Calculated properties

Formula & Space group & System & Theory & Remark & Refractive index & Birefringence & observed \\
\hline
rock-salt SrS & Fm-3m & - & GGA-PBEsol & of the electrons alone, at long wavelengths & 2.20 & 0.000 & refractive index 2.107 (at 589 nm, tabulated sodium D-line value) \\
rhombohedral Sb$_{2}$Te$_{3}$ & R$\bar{3}$m & r2SCAN+rVV10 optimized structure & r2SCAN+rVV10 with independent particles and HSE06's gap & at long wavelengths & 6.20 & 0.581 & refractive index 9 (trigonal) \\
NiTa$_{2}$O$_{6}$ & P4$_{2}$/mnm & - & BLYP & of the electrons alone, at long wavelengths & 2.55 & 0.0809 & - \\
hexagonal perovskite Ba$_{3}$MgSb$_{2}$O$_{9}$ & - & - & PBE0 & of the electrons alone, at long wavelengths & 1.88 & 0.0286 & - \\
BaTi$_{4}$O$_{9}$ & Pmmn & - & BLYP & of the electrons alone, at long wavelengths & 2.37 & 0.0657 & refractive index 2.44 (orthorhombic, at 589 nm, greatest principal value) \\
NaCl-type CsF & - & r2SCAN-optimized structure & r2SCAN with independent particles and r2SCAN's gap, at 589 nm & - & 1.57 & 0.000 & refractive index 1.474 (cubic, at 750 nm) \\
GdScO3 & Pnma & - & LDA & of the electrons alone, at long wavelengths & 2.26 & 0.0638 & GdScO3 (Pnma): refractive index 2.17 (film, ellipsometry at 400 nm) \\
YVO4 & I41/amd & on the r2SCAN structure & r2SCAN with independent particles and HSE06's gap, at long wavelengths & - & 2.03 & 0.168 & refractive index 2.1 (tetragonal, single crystal, average index), size of the birefringence 0.23 (tetragonal, single crystal, at 589 nm) \\